According to r²SCANh, triclinic In2Al5AsSb6 (space group #1) has a theoretical max. energy gap near EF of 1.523 eV and a theoretical HOMO-LUMO gap of 1.523 eV. At the DFT (PBE) level, the neutral magnesium vacancy in tetragonal Sr2MgWO6 (space group #87) (40-atom supercell) (remark: doubtful: the moment doesn't fit the electron count, so bands are partly filled on this k-mesh) shows a theoretical max. energy gap near EF of 3.132 eV and a theoretical HOMO-LUMO gap of 0.000 eV. Experiment gives undoped Sr2MgWO6 (I4/m) an optical gap of 3.6 eV (at room temperature, from the onset of optical absorption). According to DFT (PBEsol), a neutral aluminum-on-gallium antisite defect in monoclinic Ga2AlAs3 (space group #8) (30-atom supercell) has a theoretical max. energy gap near EF of 0.954 eV and a theoretical HOMO-LUMO gap of 0.954 eV. According to PBEsol+D3(BJ), bromine on the sulfur site (site 1 of 2) in orthorhombic Mg4S2SeTe (space group #74) (1 of 8 replaced) has a theoretical max. energy gap near EF of 0.770 eV and a theoretical HOMO-LUMO gap of 0.000 eV.